TlHgCl3 in Pnma / DFT (PBE) (remark: it relaxed far from the starting structure) / cell volume per atom: 32.8 Å^3/atom
HfAu3 in Pmmn / HSEsol / cell volume per atom: 17.5 Å^3/atom
Heusler Ni2MnSn / vdW-DF-cx / cell volume per atom: 13.4 Å^3/atom; vs experimental value: volume 13.91 Å³/atom (diffraction)
TiP-type MoC / vdW-DF2 / cell volume per atom: 11.2 Å^3/atom